Simulation summary

## CoTi in #221
revTPSS results
remark: doubtful: it includes the strain energy of another functional's geometry
E_form: -0.41 eV per atom
experimental value: formation enthalpy = -82.6 kJ/mol (298 K, direct synthesis calorimetry)

## Sn2NiPd in #26
LDA results
remark: doubtful: it includes the strain energy of another functional's geometry
E_form: -0.39 eV per atom

## ordered W0.75Mo0.25O3 in #99
TPSS results
remark: doubtful: it includes the strain energy of another functional's geometry
E_form: -2.01 eV per atom

## Sc2CS in #156
PET-OMAD-S (machine-learned potential) results
E_form: -0.86 eV per atom

## ordered NiGe0.5Si0.5 in #11
PBE results
remark: doubtful: it includes the strain energy of another functional's geometry
E_form: -0.38 eV per atom

## RbKFe2F8 in Pmmn
PBE+U results
E_form: -2.85 eV per atom

## Cu3Se2 in P4mm
PET-OMAD-S (machine-learned potential) results
E_form: -0.10 eV per atom
experimental value: Cu3Se2 (P-421m): formation enthalpy = -96.8 kJ/mol (298 K)

## Sn6C in #163
PBEsol results
remark: doubtful: it includes the strain energy of another functional's geometry
E_form: 0.43 eV per atom

## Rb2Cs2PI in R-3m
LDA results
E_form: -0.75 eV per atom

## AlGaIn3As5 in #160
LDA results
E_form: -0.28 eV per atom

## Ta3Si5 in #47
optB86b-vdW results
remark: doubtful: it includes the strain energy of another functional's geometry
E_form: -0.22 eV per atom

## PdCoOSe in R3m
PBE results
E_form: -0.31 eV per atom

## Au4C3 in #166
RPBE results
remark: doubtful: it includes the strain energy of another functional's geometry
E_form: 1.56 eV per atom

## Al7SrCsGe in #99
rSCAN results
remark: doubtful: it includes the strain energy of another functional's geometry
E_form: -0.10 eV per atom

## SnSi3C2Ge2 in #35
SCAN results
remark: doubtful: it includes the strain energy of another functional's geometry
E_form: 0.39 eV per atom

## Al2CuPtRu2 in #123
PBE results
E_form: -0.41 eV per atom